* Sn2SO, sheet, +2% biaxial strain in its plane: RPBE theoretical band gap 1.7 eV
* Hf₂S₈TiZr [I4̄, #82]: r2SCAN theoretical band gap 0.9 eV
* S₃Sb₄Te₃ [Immm, #71], external pressure of 4 GPa: PBEsol theoretical band gap 0.0 eV
* Ga₈P₇Sb [Cm, #8], uniaxial strain ∥ [010]: +4.5%, transverse dimensions constant: GLLB-SC theoretical band gap 0.7 eV
* Al3GaO6 [Cm], -1.5% biaxial strain in the (010) plane: HSE06@PBE theoretical band gap 5.9 eV [experiment: Al3GaO6 (alloy, R-3c): band gap 7.88 eV (film, XPS energy-loss onset)]
* GeSi₃ [Pmn2₁, #31]: PBE0@PBE theoretical band gap 1.6 eV
* Cu₂Se₂Tl [I4/mmm, #139], (100) biaxial strain, ε = -1.2%: PBEsol theoretical band gap 0.0 eV
* SiO2 [P6222], -0.5% uniaxial strain along [0001]: PBE0@PBE theoretical band gap 8.1 eV [experiment: SiO2 (P3221): optical gap 8.5 eV (the onset of absorption, not the exciton's peak, at 80 K, by optical absorption, on a single crystal)]
* HfN₃NbZr [Imm2, #44], uniaxial strain ∥ [100]: -2%: PBEsol theoretical band gap 0.0 eV
* CsFLaN [R3m, #160], uniaxial strain ∥ [112̄0]: +3%: PBE theoretical band gap 1.4 eV
* BaSrHf2O6 [P4/mmm]: HSE06@PBE theoretical band gap 5.4 eV
* A-lanthanum sesquioxide, uniaxial strain ∥ [0001]: -1%: PBE theoretical band gap 3.8 eV [experiment: unstrained La2O3 (hexagonal, P-3m1): band gap 5.8 eV]
* Cd₂SeTe [P4̄m2, #115]: HSE06@PBE theoretical band gap 1.2 eV
* Ta3Sn [P63/mmc]: PW91 theoretical band gap 0.0 eV [experiment: Ta3Sn (A15, Pm-3n): band gap 0 eV (a metal, no gap)]
* Hf₃N₈Si₃ [R3, #146], applied [0001]–[11̄00] shear of +3.38%: PBE0@PBE (remark: doubtful: the step to a band edge, which was taken from another method's bands, may not hold here) theoretical band gap 4.8 eV
* Mo₂S₂SeTe [P3m1, #156], (0001) biaxial strain, ε = -2.4%: HSE06 theoretical band gap 0.7 eV
* SSeSn [P1, #1], (001) biaxial strain, ε = +1%: LDA theoretical band gap 0.4 eV [experiment: SSeSn (alloy, P-3m1): band gap 1.59 eV (nanostructure, diffuse reflectance)]
* SrZrO₃ (strontium zirconium trioxide) [R3m, #160]: PBE0@PBE theoretical band gap 6.0 eV
* GeS (germanium(II) sulfide) [Cmcm, #63], fixed GeSe cell: LDA+SOC theoretical band gap 1.1 eV [experiment: unstrained GeS (phase not stated): band gap 1.65 eV (indirect, bulk)]
* cubic lanthanum aluminium oxide [Pm3̄m, #221], (111) biaxial strain, ε = +1%: RPBE+D3 theoretical band gap 3.5 eV [experiment: unstrained LaAlO3 (perovskite, R-3c): band gap 5.6 eV]
* CdHgSSe [Pmm2], +2.4% biaxial strain in the (001) plane: r2SCAN theoretical band gap 0.3 eV
* GaInSe₂ [Cm, #8]: rev-vdW-DF2 theoretical band gap 0.3 eV
* SrC₂ (strontium acetylide) [I4/mmm, #139], fixed BaC₂ cell: PBE theoretical band gap 2.2 eV
* Li₈SiO₆ (octalithium silicate) [P6₃cm, #185], applied [112̄0]–[11̄00] shear of +4.5%: HSE06@PBE theoretical band gap 6.3 eV
* TiSiO₄ (titanium orthosilicate) [C2, #5], (010) biaxial strain, ε = +2%: optB88-vdW theoretical band gap 3.4 eV
* CCrNV [P4/mmm, #123]: LAK theoretical band gap 0.0 eV
* InN₂Sc [R3̄m, #166], (0001) biaxial strain, ε = -0.5%: PBEsol theoretical band gap 0.9 eV
* zincblende cadmium(II) selenide [F4̄3m, #216]: r2SCAN+D4 theoretical band gap 1.0 eV [experiment: band gap 1.7 eV (zincblende, 300 K)]
* Ba4Cu2O3S3 [Cm]: PBE theoretical band gap 0.2 eV
* Ge₃SnTe₄ [R3̄m, #166], +2.4% (101̄0) biaxial strain, out-of-plane dimension fixed: PBEsol (remark: doubtful: the gap is so narrow that the bands may be crossed or inverted) theoretical band gap 0.1 eV
* Cl₈ScTa [P2, #3], applied [010]–[100] shear of +6.75%: LDA theoretical band gap 1.8 eV
* Hf₂SSe₃, sheet, isotropic in-plane strain of +1.5%: PBE theoretical band gap 0.8 eV